Calculated properties

1. wurtzite InAs in P63mc: GFN1-xTB (tight binding) Voigt–Reuss–Hill shear modulus 14.07 GPa, Hill-averaged Young's modulus 38.78 GPa, second-order elastic constant C11 72.19 GPa, second-order elastic constant C12 45.87 GPa, second-order elastic constant C13 37.82 GPa, second-order elastic constant C33 90.81 GPa [measured: InAs (F-43m): shear modulus = 28 GPa, Young's modulus = 74 GPa]
2. Mg2WB6 in P6/mmm: PET-OMat-S (machine-learned potential) Voigt–Reuss–Hill shear modulus 142.8 GPa, Hill-averaged Young's modulus 343.7 GPa, second-order elastic constant C11 533.9 GPa, second-order elastic constant C12 79.34 GPa, second-order elastic constant C13 64.59 GPa, second-order elastic constant C33 310.0 GPa
3. Sc3AlO6 in R3, rhombohedral: GGA-PBE Voigt–Reuss–Hill shear modulus 88.03 GPa, Hill-averaged Young's modulus 227.2 GPa, second-order elastic constant C11 328.8 GPa, second-order elastic constant C12 152.3 GPa, second-order elastic constant C13 107.5 GPa
4. TaW2N3 in R32: PET-OMat-S (machine-learned potential) Voigt–Reuss–Hill shear modulus 165.9 GPa, Hill-averaged Young's modulus 428.9 GPa, second-order elastic constant C11 604.9 GPa, second-order elastic constant C12 204.8 GPa, second-order elastic constant C13 230.1 GPa, second-order elastic constant C33 569.1 GPa
5. Ni2OS in P3m1: MACE-MPA-0 (machine-learned potential) Voigt–Reuss–Hill shear modulus 32.17 GPa, Hill-averaged Young's modulus 82.19 GPa, second-order elastic constant C11 101.5 GPa, second-order elastic constant C12 48.76 GPa, second-order elastic constant C13 20.99 GPa, second-order elastic constant C33 174.4 GPa
6. wurtzite GaN in P63mc: PET-MAD-S 1.6 (machine-learned potential) Voigt–Reuss–Hill shear modulus 109.6 GPa, Hill-averaged Young's modulus 275.5 GPa, second-order elastic constant C11 348.2 GPa, second-order elastic constant C12 126.0 GPa, second-order elastic constant C13 92.10 GPa, second-order elastic constant C33 381.6 GPa [measured: shear modulus = 123 GPa (isotropic average of measured elastic constants), Young's modulus = 323 GPa (single crystal, 298 K), C11 = 390 GPa (298 K), C12 = 145 GPa (wurtzite), C13 = 106 GPa (wurtzite, single crystal, bulk), C33 = 398 GPa (wurtzite)]
7. zinc-blende gallium antimonide in F-43m, cubic: GGA-PBEsol (remark: doubtful: differences from other cells or methods may come from unequal k-meshes, smearings or other settings) Voigt–Reuss–Hill shear modulus 30.99 GPa, Hill-averaged Young's modulus 77.42 GPa [measured: shear modulus = 34.2 GPa (isotropic average of measured elastic constants), Young's modulus = 76 GPa (sphalerite)]
8. Ti2TaAlC2 in P6_3/mmc, hexagonal: PET-OMat-S (machine-learned potential) Voigt–Reuss–Hill shear modulus 122.4 GPa, Hill-averaged Young's modulus 295.4 GPa, second-order elastic constant C11 341.0 GPa, second-order elastic constant C12 89.18 GPa, second-order elastic constant C13 85.41 GPa, second-order elastic constant C33 309.5 GPa
9. Hf3N4 in Fd-3m: MACE-MPA-0 (machine-learned potential) Voigt–Reuss–Hill shear modulus 75.73 GPa, Hill-averaged Young's modulus 201.8 GPa, second-order elastic constant C11 277.7 GPa, second-order elastic constant C12 161.5 GPa, second-order elastic constant C44 90.42 GPa, Hill-averaged Poisson ratio 0.332
10. B1 sodium hydride: rev-vdW-DF2 Voigt–Reuss–Hill shear modulus 20.62 GPa, Hill-averaged Young's modulus 47.72 GPa, second-order elastic constant C11 45.87 GPa, second-order elastic constant C12 11.86 GPa, second-order elastic constant C44 23.45 GPa
11. ZnSn3O4 in I4mm, tetragonal: SevenNet-l3i5+D3(BJ) (machine-learned potential) (remark: doubtful: the cell is unstable against strain in DFT) Voigt–Reuss–Hill shear modulus 14.23 GPa, Hill-averaged Young's modulus 37.40 GPa, second-order elastic constant C11 148.7 GPa, second-order elastic constant C12 12.32 GPa, second-order elastic constant C13 8.57 GPa, second-order elastic constant C33 28.75 GPa
12. WN (tungsten mononitride) in P-6m2, hexagonal, on the lattice of TaN: CHGNet 0.3.0 (machine-learned potential) Voigt–Reuss–Hill shear modulus 49.13 GPa, Hill-averaged Young's modulus 136.7 GPa, second-order elastic constant C11 261.3 GPa, second-order elastic constant C12 169.8 GPa, second-order elastic constant C13 175.0 GPa, second-order elastic constant C33 333.9 GPa [measured: unstrained WN (phase not stated): Young's modulus = 390 GPa (single crystal)]